InGaAl4Sb4As2 (No. 8) / DFT-HSE06 / computed smallest valence-to-conduction band gap at the same k-point 0.797 eV
C10H12N2 (No. 14) / CAM-B3LYP / computed smallest valence-to-conduction band gap at the same k-point 8.024 eV
GaAl3N2As2 (Cm), -1.5% biaxial strain in the (010) plane / DFT-r2SCAN / computed smallest valence-to-conduction band gap at the same k-point 0.582 eV
cubic perovskite barium metatitanate, at 12 GPa / B3LYP / computed smallest valence-to-conduction band gap at the same k-point 3.712 eV [measured: BaTiO3 (Pm-3m) at ambient pressure: band gap = 3.41 eV (thermal gap from high-temperature equilibrium conductivity (above 600 C), conductivity minimum vs PO2)]
BeCd5Te6 (No. 156) / revTPSS / computed smallest valence-to-conduction band gap at the same k-point 1.062 eV
CdZn3S2Se2 (No. 25) / DFT-HSE06 / computed smallest valence-to-conduction band gap at the same k-point 2.228 eV / Hill-averaged shear modulus GH 26.89 GPa / aggregate Young's modulus Y (VRH) 70.82 GPa / Poisson's ratio (Hill) 0.317 / longitudinal sound speed in the polycrystalline material 4.560 km s⁻¹ / speed of sound (shear waves, polycrystal) 2.361 km s⁻¹
K4Sn4As2SbP (No. 8), on the lattice of K4Pb4As2SbP / DFT-HSE06 / computed smallest valence-to-conduction band gap at the same k-point 0.735 eV
C2H6Zn (P21/c) / rVV10 / computed smallest valence-to-conduction band gap at the same k-point 4.294 eV
aluminium tetraoxycarbide (No. 36), +2% biaxial strain in the (001) plane, other dimensions held / DFT-PBEsol / computed smallest valence-to-conduction band gap at the same k-point 3.627 eV
SrPdBr6 (No. 148), +1% uniaxial strain along [1-100] / DFT-r2SCAN / computed smallest valence-to-conduction band gap at the same k-point 1.030 eV
chalcopyrite lithium gallium diselenide, on the lattice of LiAlSe2 / DFT-HSE06 / computed smallest valence-to-conduction band gap at the same k-point 3.228 eV / hole effective mass mh* harmonically averaged over directions 0.467 m₀ [measured: unstrained LiGaSe2 (I-42d): band gap = 3.4 eV (powder, optical band gap)]
Rb2AuCuTe2 (No. 12) / mBEEF / computed smallest valence-to-conduction band gap at the same k-point 1.733 eV
indium pyrosilicate (No. 12), at 3 GPa / mBJ / computed smallest valence-to-conduction band gap at the same k-point 5.309 eV
Sc6YInAl4N12 (No. 8) / DFT-HSE06 / computed smallest valence-to-conduction band gap at the same k-point 3.796 eV
SrLaZnNbO6 (No. 1) / DFT-HSE06 / computed smallest valence-to-conduction band gap at the same k-point 5.025 eV
LaCN2Cl (No. 11) / HSE06@PBE / computed smallest valence-to-conduction band gap at the same k-point 5.751 eV
Ga7N2P5 (No. 119), +2.25% uniaxial strain along [001], other dimensions held / DFT-r2SCAN / computed smallest valence-to-conduction band gap at the same k-point 0.620 eV
CaNiO2 (No. 123) / DFT-HSE06 (remark: doubtful) / computed smallest valence-to-conduction band gap at the same k-point 2.559 eV
Y3CuO6 (No. 2) / TPSSh / computed smallest valence-to-conduction band gap at the same k-point 1.938 eV
CsRb3P2Br10 (No. 25), at 1.5 GPa / DD-PBE0+SOC / computed smallest valence-to-conduction band gap at the same k-point 4.188 eV
SrZrSbPO8 (Cm) / DD-RSH-CAM / computed smallest valence-to-conduction band gap at the same k-point 7.113 eV
Mg3Cd3S4Se2 (No. 156), +3% biaxial strain in the (0001) plane, other dimensions held / DFT-HSE06 / computed smallest valence-to-conduction band gap at the same k-point 2.270 eV / hole effective mass mh* harmonically averaged over directions 0.544 m₀ / energy difference ΔE with respect to the unstrained lattice 16.33 meV atom⁻¹ / mean in-plane normal stress in the tension-positive convention 3.415 GPa
MgGa2GeN4 (No. 25) / mBJ / computed smallest valence-to-conduction band gap at the same k-point 2.272 eV
rhombohedral LaAlO3 (R-3c), -1% biaxial strain in the (10-10) plane / LAK / computed smallest valence-to-conduction band gap at the same k-point 4.458 eV [measured: unstrained LaAlO3 (R-3c): band gap = 5.6 eV (single crystal, optical measurement)]
Mg2SnS4 (No. 227) / DFT-HSE06 / computed smallest valence-to-conduction band gap at the same k-point 1.550 eV / hole effective mass mh* harmonically averaged over directions 0.441 m₀ [measured: Mg2SnS4 (orthorhombic, Pnma): band gap = 2.05 eV (approximate)]
Cu2GeSSe2 (No. 36), +3.38% shear strain between [100] and [010] / AM05 (remark: doubtful: the gap is so narrow that the bands may be crossed or inverted) / computed smallest valence-to-conduction band gap at the same k-point 0.158 eV
Ba3TiO5 (No. 215) / evGW0@r2SCAN / computed smallest valence-to-conduction band gap at the same k-point 3.705 eV
Rb3KCu2P2 (No. 6) / DFT-HSE06 / computed smallest valence-to-conduction band gap at the same k-point 1.889 eV
Li2CaMgF6 (No. 146) / DD-RSH-CAM / computed smallest valence-to-conduction band gap at the same k-point 14.14 eV
C20H28Se4 (P-1) / r2SCAN+D3(BJ) / computed smallest valence-to-conduction band gap at the same k-point 1.159 eV
LaAuO2 (P2/c) / revM06 / computed smallest valence-to-conduction band gap at the same k-point 3.606 eV
ditantalum pentoxide (No. 62) / optB88-vdW / computed smallest valence-to-conduction band gap at the same k-point 2.824 eV [measured: Ta2O5 (Amm2): band gap = 4.0 eV (powder, diffuse reflectance)]